DFT-LDA gives WSTe [R3m] a theoretical minimum direct band gap of 1.435 eV.
HSE predicts that hexagonal BaCF2O3Zn [No. 176] has a theoretical minimum direct band gap of 7.202 eV.
r2SCAN+D4 gives trigonal Cu2KNaSe2 [No. 164] (-3% biaxial strain in the (0001) plane, other dimensions held) a theoretical minimum direct band gap of 0.648 eV.
HSE03+SOC gives orthorhombic CaHf2O6Sr [No. 44] a theoretical minimum direct band gap of 5.454 eV, a G_Hill of 93.32 GPa, a Young's modulus (Voigt–Reuss–Hill average) of 236.3 GPa, a Poisson's ratio (Voigt–Reuss–Hill average) of 0.266, a vL (polycrystal) of 6.353 km/s and a transverse acoustic velocity vT in polycrystalline form of 3.586 km/s.
HSE gives rhombohedral In4N4SZn [No. 160] (+1% biaxial strain in the (0001) plane) a theoretical minimum direct band gap of 0.440 eV.
vdW-DF3-opt2 predicts that monoclinic As2BaGeO8 [No. 12] (+0.5% biaxial strain in the (001) plane) has a theoretical minimum direct band gap of 3.138 eV.
HSE predicts that rhombohedral perovskite potassium niobium oxide (+4.5% uniaxial strain along [11-20], other dimensions held) has a theoretical minimum direct band gap of 4.822 eV.
HSE gives K2CaCdSb2 [P-4m2] (+1.2% uniaxial strain along [100]) a theoretical minimum direct band gap of 1.252 eV, a strain energy Es of 0.656 meV atom⁻¹ and a uniaxial tensile stress (negative in compression) of 0.498 GPa.
RS-DDH predicts that ZnAl2SeTe3 [P1] (-2.25% uniaxial strain along [001], other dimensions held) has a theoretical minimum direct band gap of 2.575 eV.
HSE gives cubic LiRhSbSc [No. 216] a theoretical minimum direct band gap of 1.530 eV and a hole effective mass (harmonic mean over directions) of 0.292 m₀.
r²SCAN predicts that tetragonal KO4Rb2V [No. 121] (at 2.5 GPa) has a theoretical minimum direct band gap of 4.364 eV.
r2SCAN0+SOC predicts that tetragonal As4GeMg2Pb [No. 82] has a theoretical minimum direct band gap of 1.764 eV.
HSE gives BaCaCdSb2 [Cmc21] a theoretical minimum direct band gap of 1.082 eV.
r²SCAN predicts that tetragonal Al4As2PSb [No. 82] (on the lattice of Ga4PAs2Sb) has a theoretical minimum direct band gap of 1.464 eV.
r2SCANh predicts that In2Si2O7 [C2/m] (-1.6% uniaxial strain along [010]) has a theoretical minimum direct band gap of 4.624 eV.
WC predicts that orthorhombic GaN4Sc3 [No. 47] (+2.4% biaxial strain in the (010) plane) has a theoretical minimum direct band gap of 0.439 eV.
GGA-PBEsol predicts that monoclinic LuS4Ta [No. 15] (+0.5% uniaxial strain along [001]) has a theoretical minimum direct band gap of 0.394 eV.
mBJ predicts that cubic RhTeY [No. 216] (-2.4% biaxial strain in the (111) plane, other dimensions held) has a theoretical minimum direct band gap of 0.909 eV.
In the lab, unstrained BaTa2O6 (tetragonal, P4/mbm) shows a band gap of 3.8 eV. HSE predicts that trigonal BaTa2O6 (barium metatantalate) [No. 162] (+0.8% biaxial strain in the (0001) plane) has a theoretical minimum direct band gap of 5.867 eV.
DFT-LDA gives trigonal Cd2HgS6Zn3 [No. 156] (-2% biaxial strain in the (10-10) plane) a theoretical minimum direct band gap of 0.609 eV.
Measurements on BaMoO4 (I41/a) find an optical gap of 4.47 eV (scheelite, powder, ball-milled 30 min at 850 rpm, crystallite size 27 nm, UV-Vis absorption). HSE gives scheelite-type barium molybdate a theoretical minimum direct band gap of 5.518 eV.
r²SCAN gives tetragonal GaO2SY [No. 99] a theoretical minimum direct band gap of 2.546 eV.
GGA-PBEsol gives cubic FRb3Te [No. 221] (+3% biaxial strain in the (001) plane, other dimensions held) a theoretical minimum direct band gap of 1.900 eV.
RS-DDH gives trigonal Al2InN3 [No. 164] a theoretical minimum direct band gap of 4.200 eV.
evGW0@r2SCAN gives Sr2CaPbTe4 [P2/m] a theoretical minimum direct band gap of 3.164 eV.
As measured, unstrained SnSe (orthorhombic (GeS-type, Pnma)) has a smallest direct gap of 1.07 eV (single crystal, 20 K, photoreflectance). HSE predicts that trigonal SnSe (tin monoselenide) [No. 156] (-1.2% biaxial strain in the (0001) plane) (remark: doubtful) has a theoretical minimum direct band gap of 1.757 eV.
mBJ gives orthorhombic AlN4Sc3 [No. 65] (-1% biaxial strain in the (001) plane) a theoretical minimum direct band gap of 1.193 eV.
WC predicts that ZnSiO3 [Ibam] has a theoretical minimum direct band gap of 3.927 eV.
HSE gives monoclinic MgSe3Te2Zn4 [No. 8] (+1% biaxial strain in the (001) plane) a theoretical minimum direct band gap of 2.201 eV.
DFT-LDA gives CsSnH2Br [Cm] a theoretical minimum direct band gap of 1.752 eV.
DD-RSH-CAM gives Zr2GeTiO8 [I-4] a theoretical minimum direct band gap of 6.542 eV.
LDA (VWN) predicts that monoclinic PoSe2 [No. 12] has a theoretical minimum direct band gap of 0.812 eV.